Benchmark for Cu2(CH4N2S)(CN)2 (P21)

### Volume
| source | value | notes |
|---|---|---|
| DFT-r2SCAN | 12.09 Å³/atom | calculated |
| expt. | 11.89 Å³/atom | 293 K, diffraction |